| compound | space group | system | theory | calculated band gap [eV] | measured |
|---|---|---|---|---|---|
| HfZrS4 | Cmmm | at 4 GPa | HSE06@PBE | 1.10 | - |
| Ge2IrNi3Si2 | Pm, No. 6 | - | LDA | 0.00 | - |
| alpha-silver(II) fluoride | Pbca, No. 61 | - | rev-vdW-DF2 | 0.00 | band gap 2.2 eV (alpha-AgF2, ceramic, spectroscopic ellipsometry) |
| NiSi2 | Fm-3m | +2.4% biaxial strain in the (001) plane, other dimensions held | r2SCAN | 0.00 | - |
| PtS4Ti | P2/m, No. 10 | - | r²SCAN+D3(BJ) | 0.69 | - |
| ScInN2 | P4/mmm | - | PBE0+D3(BJ) | 2.33 | - |
| GaIn3N4 | P-43m | - | HSE06 | 0.81 | - |
| GeO4Si | Cmmm, No. 65 | +2.4% [100] uniaxial strain, lateral dimensions fixed | r2SCAN | 3.82 | - |
| Nb2W3 | Fmmm, No. 69 | - | PBEsol | 0.00 | - |
| Al2HfO6Sr | R32, No. 155 | - | PBE0@PBE | 6.18 | - |
| scheelite-type sodium perrhenate | - | at the lattice parameters of AgReO4 | PBE | 3.85 | - |
| Al4AsP2Sb | Pmm2, No. 25 | - | PBE+D3 | 0.60 | - |
| perovskite-type rubidium niobate | Amm2, No. 38 | - | LDA | 1.72 | - |
| silica (SiO2) | P6422, No. 181 | (11-20) biaxial strain, ε = -2.4% | GLLB-SC | 9.78 | unstrained SiO2 (phase not stated): band gap 9.0 eV (indirect) |
| ZrVS4 | Pc | spins alternating (001) planes | PBEsol | 0.00 | - |
| Hg2LiSi2 | P4/mbm, No. 127 | at the lattice parameters of LiRh2Si2 | PBE | 0.00 | - |